Simulation summary

| Formula | Space group | Case | Functional | Remark | Result | lab value |
|---|---|---|---|---|---|---|
| BN (boron nitride) | - | neutral B vacancy defect (Vac_B) in a sheet, under +1.6% of biaxial strain in its plane, 32-atom cell | PBE0@PBE | - | theoretical width of the largest electronic gap close to EF 2.952 eV; theoretical HOMO-LUMO gap 0.788 eV; M_tot per cell 3 Bohr magnetons; largest on-site spin moment 0.295 Bohr magnetons | - |
| C2PbSi(11-20) surface | P3m1, #156 | 6.8 Å film | PBE+D3(BJ) | doubtful: it includes the strain energy of another functional's geometry | surface energy per unit area 1.26 J/m^2 | - |
| Ti | - | (10-10) film, about 13 Å thick | PBE | - | average DOS within approximately ±0.2 eV of the Fermi level 1.571 states/eV per atom | - |
| TaC (tantalum carbide) | P63mc, #186 | neutral C vacancy defect (Vac_C) (site 2 of 2), 32-atom cell | r2SCAN+rVV10 | - | average DOS within approximately ±0.4 eV of the Fermi level 0.380 states/eV per atom | - |
| Re (rhenium) | P63/mmc, #194 | (10-10) surface, 9.6 Å film | PBEsol | - | surface energy per unit area 3.57 J/m^2 | - |
| Be4Mg2NP3(010) surface | Cm, #8 | 5.3 Å film | MACE-MPA-0+D3(BJ) (machine-learned potential) | - | surface energy per unit area 1.20 J/m^2 | - |
| 2H-SSeW | P63mc, #186 | sheet, 1 layer | LDA | - | theoretical min. direct gap 1.882 eV | SSeW (alloy, P63/mmc): optical gap 1.77 eV (1 layer, micro-photoluminescence peak) |
| MgGaAlO4 | Imma | neutral Mg vacancy, 28-atom cell | PBE+D3(BJ) | - | M_tot per cell 2 Bohr magnetons; largest on-site spin moment 0.455 Bohr magnetons | - |
| CdCl2 | Pnnm | (001) surface, 7.8 Å film | rSCAN | - | theoretical min. direct gap 3.442 eV | bulk CdCl2 (R-3m): band gap 6.4 eV (single crystal, near-normal-incidence reflectance) |
| cooperite (platinum(II) sulfide) | - | Cl replacing S (Cl_S), 1 in 16 | PET-OMat-S (machine-learned potential) | - | substitution energy E_sub 1.18 eV | - |
| ordered In0.5Ga0.5Se | - | sheet | r²SCAN | doubtful | EA 3.54 eV | - |
| CdO3Zn2(010) surface | Imm2, #44 | 5.1 Å film | PBE | - | mean distance to the closest neighbouring atom 1.944 Å; height difference between the highest and lowest nuclei in the film 3.611 Å; shortest interatomic distance 1.874 Å | - |